Li3BO3 in P21/c by r²SCAN+rVV10 → lattice parameter a 3.220 Å, unit-cell edge length b 9.125 Å, lattice constant c 8.248 Å, beta 100.81 degrees
Mg3(BO3)2 in Pnnm by PBE+D3 → lattice parameter a 4.511 Å, unit-cell edge length b 5.402 Å, lattice constant c 8.433 Å [measured: a = 4.497, b = 5.398, c = 8.416 Å (diffraction, on the paper's own axes)]
demicheleite-(Cl) (bismuth sulfide chloride) by BEEF-vdW → lattice parameter a 7.656 Å, unit-cell edge length b 4.030 Å, lattice constant c 11.519 Å [measured: a = 7.75, b = 3.994, c = 9.976 Å (powder X-ray diffraction, on the paper's own axes)]
gamma'-MoC in P63/mmc by rVV10 → lattice parameter a 3.040 Å, lattice constant c 10.761 Å [measured: a = 2.932, c = 10.97 Å (γ', TiAs type, 298 K)]
MoPt in Pmma by SCAN → lattice parameter a 4.452 Å, unit-cell edge length b 2.709 Å, lattice constant c 4.926 Å [measured: a = 4.475, b = 2.729, c = 4.914 Å (on the paper's own axes)]
AgPd(IO₃)₃ in #2 by r²SCAN+D3 → lattice parameter a 7.210 Å, unit-cell edge length b 7.990 Å, lattice constant c 8.564 Å, lattice angle α 63.13 degrees, beta 76.12 degrees, unit-cell parameter γ 82.28 degrees
indium(III) hydroxide in #148 by r²SCAN → lattice parameter a 11.324 Å, lattice constant c 6.859 Å
cadmium arsenide in #142 by OFR2 → lattice parameter a 12.608 Å, lattice constant c 25.414 Å [measured: a = 12.67, c = 25.48 Å (α, body-centered tetragonal, single crystal, X-ray Weissenberg photographs)]
CrB-type niobium monoboride in #63 by r²SCAN → lattice parameter a 3.300 Å, lattice constant c 3.167 Å [measured: a = 3.296, b = 8.722, c = 3.165 Å (polycrystal, 295 K, powder X-ray diffraction, on the paper's own axes)]
B2 YIr by revTPSS → lattice parameter a 3.396 Å [measured: a = 3.4 Å (diffraction)]
cubic silicon hexaboride by GGA-PBE → lattice parameter a 4.133 Å [measured: a = 4.13 Å (diffraction)]
L12 FePt₃ by r²SCAN → lattice parameter a 3.892 Å [measured: a = 3.866 Å (isoferroplatinum)]
orthorhombic silicon disulfide by rVV10 → lattice parameter a 5.475 Å, unit-cell edge length b 9.491 Å, lattice constant c 5.599 Å [measured: a = 5.564 Å (structure determination, on the paper's own axes)]
Mg₇Si₄O₁₄(OH)₂ in #5 by vdW-DF-cx → lattice parameter a 10.251 Å, unit-cell edge length b 11.655 Å, lattice constant c 5.694 Å, beta 126.52 degrees
Ruddlesden-Popper strontium orthotitanate by r²SCAN+rVV10 → lattice parameter a 3.876 Å, lattice constant c 12.552 Å [measured: a = 3.88, c = 12.6 Å (K2NiF4 type, X-ray diffraction)]
C15 CaAl₂ by revPBE+D3 → lattice parameter a 7.857 Å [measured: a = 8.04 Å (C15 (Cu2Mg type), diffraction)]
CsTi₃Bi₅ in #191 by r²SCAN+D3 → lattice parameter a 5.773 Å, lattice constant c 9.394 Å
rocksalt tin monotelluride by PBE0 → lattice parameter a 6.370 Å [measured: a = 6.313 Å (fcc, 298 K)]
rhombohedral perovskite praseodymium aluminate by BEEF-vdW → lattice parameter a 5.407 Å, lattice constant c 13.115 Å [measured: a = 5.334, c = 12.97 Å]
monazite europium(III) phosphate by r²SCAN → lattice parameter a 6.367 Å, unit-cell edge length b 6.914 Å, lattice constant c 8.053 Å, beta 126.39 degrees [measured: b = 6.862 Å (diffraction, on the paper's own axes)]
alpha-magnesium metal by r²SCAN0 → lattice parameter a 3.188 Å, lattice constant c 5.124 Å [measured: a = 3.202, c = 5.208 Å (hcp, powder, 300 K, energy-dispersive synchrotron XRD)]
rocksalt zirconium monocarbide in #225 by r²SCAN-L → lattice parameter a 4.708 Å [measured: a = 4.7 Å]
B2 ErAu by optB86b-vdW → lattice parameter a 3.531 Å [measured: a = 3.535 Å (diffraction)]
B1 potassium bromide by rev-vdW-DF2 → lattice parameter a 6.570 Å [measured: a = 6.59 Å (298 K)]